First-principles data

InLaSe3 (#160); PET-OMAD-S+D3(BJ) (machine-learned potential) (remark: without LO-TO splitting); ω_max(Γ): 235 cm^-1
MgSc2HfO6 (R3); MACE-MPA-0 (machine-learned potential) (remark: without LO-TO splitting); ω_max(Γ): 650 cm^-1
AgAuHg4Zr2 (#38); MACE-MPA-0 (machine-learned potential) (remark: doubtful: it relaxed to a cell whose proportions differ from the given one's by over 8%; without LO-TO splitting); ω_max(Γ): 150 cm^-1
FeMn4Ni4Pt (#83); r2SCAN+rVV10 (remark: without LO-TO splitting); ω_max(Γ): 294 cm^-1
La3NOS2 (#12); MACE-MPA-0+D3(BJ) (machine-learned potential) (remark: without LO-TO splitting); ω_max(Γ): 519 cm^-1
As3BIn4N2 (#160); PET-OMAD-S (machine-learned potential) (remark: without LO-TO splitting); ω_max(Γ): 947 cm^-1
CrFe2Al (P4/mmm); DFT-PBEsol (remark: without LO-TO splitting); ω_max(Γ): 391 cm^-1
Cu6NbTe8V (#115); MACE-MPA-0 (machine-learned potential) (remark: without LO-TO splitting); ω_max(Γ): 273 cm^-1
SiTe3 (P4/mmm); DFT-PBEsol (remark: without LO-TO splitting); ω_max(Γ): 173 cm^-1
SrMgAl4 (P6/mmm); DFT-PBEsol (remark: without LO-TO splitting); ω_max(Γ): 323 cm^-1
Cl2HK (#166); DFT (LDA) (remark: without LO-TO splitting); ω_max(Γ): 1280 cm^-1
Pd2RuSc4Zn (#166); DFT-PBEsol (remark: without LO-TO splitting); ω_max(Γ): 255 cm^-1
ordered PbS0.25Se0.5Te0.25 (#99); PET-MAD-S 1.6 (machine-learned potential) (remark: without LO-TO splitting); ω_max(Γ): 192 cm^-1
cooperite (PtS); PET-OMAD-S (machine-learned potential) (remark: without LO-TO splitting); ω_max(Γ): 461 cm^-1
MnFe2PdNi2 (P4mm); DFT-PBEsol (remark: without LO-TO splitting); ω_max(Γ): 284 cm^-1
ErZrCo2 (P4/mmm); MACE-MPA-0 (machine-learned potential) (remark: without LO-TO splitting); ω_max(Γ): 176 cm^-1
ordered Ga0.8Al0.2As (#82), +1% equibiaxial strain in (001); DFT-PBEsol (remark: without LO-TO splitting); ω_max(Γ): 341 cm^-1
KLaSn2O6 (P4/mmm); MACE-MPA-0 (machine-learned potential) (remark: without LO-TO splitting); ω_max(Γ): 705 cm^-1
B4Co2Cr (#71); PET-OMat-S (machine-learned potential) (remark: without LO-TO splitting); ω_max(Γ): 906 cm^-1
urea (CH4N2O) (P-421m), at 2 GPa; HSE06+D3 (remark: without LO-TO splitting); ω_max(Γ): 3632 cm^-1 [measured: CH4N2O (P-421m): highest zone-centre phonon 3453 cm⁻¹ (film, FTIR transmission)]
CuTe8Ti4 (#216); PET-OMat-S (machine-learned potential) (remark: without LO-TO splitting); ω_max(Γ): 242 cm^-1
AgAuK2Se2 (#12); DFT-PBEsol (remark: without LO-TO splitting); ω_max(Γ): 247 cm^-1
AlCd2NaTe4 (#121); MACE-MPA-0+D3(BJ) (machine-learned potential) (remark: doubtful: it relaxed to a cell whose proportions differ from the given one's by over 8%; without LO-TO splitting); ω_max(Γ): 311 cm^-1
MgSc2SnO6 (R3); rigid-ion Morse (force field) (remark: without LO-TO splitting); ω_max(Γ): 757 cm^-1
CdGaMn2 (#123); DFT-PBEsol (remark: without LO-TO splitting); ω_max(Γ): 254 cm^-1
CSe2 (#136), under an applied pressure of 6 GPa; optB88-vdW (remark: without LO-TO splitting); ω_max(Γ): 1245 cm^-1
Co4Ni3Ru (#25); SevenNet-0 (machine-learned potential) (remark: without LO-TO splitting); ω_max(Γ): 258 cm^-1
O6V2Y (#162); PET-OMat-S (machine-learned potential) (remark: without LO-TO splitting); ω_max(Γ): 679 cm^-1
MgSnH6 (P312); DFT-PBEsol (remark: without LO-TO splitting); ω_max(Γ): 1686 cm^-1
Nb3Pd4Si4 (#71); MACE-MPA-0 (machine-learned potential) (remark: without LO-TO splitting); ω_max(Γ): 436 cm^-1
SnMn2SeS2 (C2/m); DFT-PBEsol (remark: not the ground state; without LO-TO splitting); ω_max(Γ): 338 cm^-1
NbZn2 (#139); PET-OMat-S (machine-learned potential) (remark: without LO-TO splitting); ω_max(Γ): 194 cm^-1